Simulation summary

tetragonal Al2 Ta1 Zn1 (No. 119) | HISS | volume per atom 15.5 Å^3/atom
CsTlPdS2 (Cm) | PBEsol | volume per atom 26.4 Å^3/atom
monoclinic Cu2GeS3 (No. 9), uniaxial strain ε = +0.8% along [001] | PBEsol | volume per atom 18.0 Å^3/atom
hexagonal Se1 Te2 (No. 186), under an applied pressure of 6 GPa | r2SCAN+D3(BJ) | volume per atom 26.6 Å^3/atom
tetragonal Ag2 Al2 La1 (No. 139), under an applied pressure of 1.5 GPa | HSE06 | volume per atom 21.2 Å^3/atom
rhombohedral C2 Nb2 Zr1 (No. 166) | MACE-MPA-0 (machine-learned potential) | volume per atom 13.6 Å^3/atom
LaLuV2O8 (I-4m2), +1% biaxial strain in the (001) plane | rMS-RPBEl | volume per atom 14.6 Å^3/atom
rhombohedral Au1 Bi1 S2 (No. 166), biaxially strained by +1.5% in the (0001) plane | PET-OMat-S (machine-learned potential) | volume per atom 30.2 Å^3/atom
H2Pb2SOI2 (Cm) | vdW-DF2 | volume per atom 28.4 Å^3/atom
tetragonal Cu2 Hg1 S4 Sn1 (No. 121) | mBEEF | volume per atom 21.6 Å^3/atom
rhombohedral Al1 As2 B1 (No. 160), biaxially strained by +1% in the (0001) plane | LDA | volume per atom 18.0 Å^3/atom
W3Si4 (I4/mmm) | optPBE-vdW | volume per atom 14.2 Å^3/atom
ZrNbGa4 (F-43m) | PBEsol | volume per atom 15.9 Å^3/atom
monoclinic S1 Se2 Sn4 Te1 (No. 10) | PBEsol | volume per atom 26.8 Å^3/atom
white tin (Sn), uniaxial strain ε = -0.5% along [001] | GFN1-xTB (tight binding) | volume per atom 22.1 Å^3/atom [experiment: unstrained Sn (I41/amd): volume 27.06 Å³/atom (298 K, diffraction)]
orthorhombic Al1 B4 Zr1 (No. 47), m/n superlattice, m = 1, n = 1 | PBEsol | volume per atom 9.3 Å^3/atom
CaAg3Ga2 (Cmmm) | r2SCAN | volume per atom 19.5 Å^3/atom
ZnPbSn2P3Sb (P1), +0.5% biaxial strain in the (100) plane | HSE06 | volume per atom 27.5 Å^3/atom
rhombohedral Mg2 S1 Te1 (No. 160), biaxially strained by +4.5% in the (0001) plane | r2SCAN | volume per atom 29.4 Å^3/atom
orthorhombic As3 Ga3 In2 P2 (No. 44), biaxially strained by +2% in the (001) plane | r2SCAN | volume per atom 24.4 Å^3/atom
Sc2AlIn (Fm-3m) | PBEsol | volume per atom 20.2 Å^3/atom
K2Mg2PSb (P4mm) | r2SCAN | volume per atom 28.4 Å^3/atom
orthorhombic Ir1 Rh3 Sn2 Ti2 (No. 21) | HSE06 | volume per atom 15.4 Å^3/atom
MoPt (Pmma), -0.5% uniaxial strain along [001] | MEAM (force field) | volume per atom 14.8 Å^3/atom